Calculated properties

Formula  Symmetry  Case  Method  Remark  Result  lab value
AuAl36B11N48  P1  -  r²SCAN  the magnetic order is undecided  net magnetic moment μ 0.02 μ_B/atom  -
Pd2S3  Pmmn  -  r2SCAN+rVV10  -  crystallographic density D_x 4.84 g/cm^3; energy above the convex hull of competing phases 88 meV/atom; cohesive energy per atom 3.91 eV per atom  -
HfW17S36  P-6m2  -  optB86b-vdW  -  crystallographic density D_x 7.56 g/cm^3; energy above the convex hull of competing phases 29 meV/atom; DOS(E_F) 0.14 per eV per atom  -
inverse Heusler Fe2CoGe  -  (210) slab  r²SCAN  -  work function 4.34 eV  -
LiLaMo6Se6S2  P1  -  r²SCAN  -  optical dielectric constant calculated with r2SCAN 12.75  -
CaTbFeCoSi4  P21/m  -  r²SCAN  -  shear modulus G 70 GPa; elastic modulus 172 GPa  -
CsNaSr6Nb16O32  Pm  -  r²SCAN  -  crystallographic density D_x 5.79 g/cm^3; energy above the convex hull of competing phases 24 meV/atom; cohesive energy per atom 6.48 eV per atom; DOS(E_F) 0.11 per eV per atom  -
Cs3LuH6  C2/m  (010) slab  r²SCAN  about 0.6 eV less on a face of like energy  semilocal ionisation potential IP = E_vac − E_V 4.76 eV; EA (semi-local DFT) 1.61 eV  -
Ca8Ni15AlO24(O2)8  Pm  -  r2SCAN+U  -  volume 12.8 Å^3/atom  -
CoNiBeSi  P4/nmm  hydrogen interstitial  r²SCAN  -  binding energy of an extra hydrogen atom to the host lattice -1.34 eV; relaxation volume of one H interstitial 3.8 Å³; change in total magnetic moment of the cell on adding one H atom 0.61 Bohr magnetons  -
Hf6Cd4Tl2N3  P3m1  (0001) slab  RPBE  -  DFT-RPBE adsorption energy E_ads of O 1.06 eV  -
As2Te3  P21/c  (021) slab  r2SCAN+rVV10  -  specific surface energy 0.33 J/m²  -
Cu2Mg5Zn10Te16  I-42m  -  r²SCAN  -  ΔH_f -0.62 eV per atom  -
YNiSi3  Cmmm  (111) slab, NM calculation  r²SCAN  -  work function 3.92 eV  -
YMgScO4  Pnma  -  r²SCAN  -  net magnetic moment μ 0.00 μ_B/atom  -
Nb6RhIn  Pm-3  -  r²SCAN  -  crystallographic density D_x 9.03 g/cm^3; energy above the convex hull of competing phases 30 meV/atom; cohesive energy per atom 5.95 eV per atom; DOS(E_F) 1.12 per eV per atom  -
Ba3Si4C6  P6/mmm  (0001) slab  r²SCAN  -  specific surface energy 0.41 J/m²  -
MgNiO3  R-3  -  r2SCAN+U  -  ΔH_f -1.66 eV per atom  -
MgHfO3  R3c  -  HSE  -  theoretical direct band gap 6.94 eV  -
Zr4CuAl7  P2/m  -  r²SCAN  -  mean formation energy of a set of vacancies 2.18 eV  -
SrCoGa6  P4/mmm  -  r²SCAN  -  ΔH_f -0.32 eV per atom  -
MnRh2ZnSb  I4/mmm  (001) slab  RPBE  -  DFT-RPBE adsorption energy E_ads of O 1.03 eV; DFT-RPBE CO adsorption energy -0.69 eV; DFT-RPBE adsorption energy of atomic oxygen minus that of CO 1.72 eV  -
Ga2Ge2AsTe  P-3m1  -  r²SCAN  -  crystallographic density D_x 5.23 g/cm^3; energy above the convex hull of competing phases 44 meV/atom; cohesive energy per atom 3.35 eV per atom  -
FeO  I-4m2  -  r2SCAN+U  -  maximum local magnetic moment 3.30 Bohr magnetons; J_s 0.00 T; energetic preference for ferromagnetism over the lowest-lying alternative ordering -127 meV per magnetic atom  FeO (Fm-3m): ordered moment 4.03 μB (for Fe, for the composition Fe₀.₉₉O, at 8 K, by neutron diffraction, on a powder)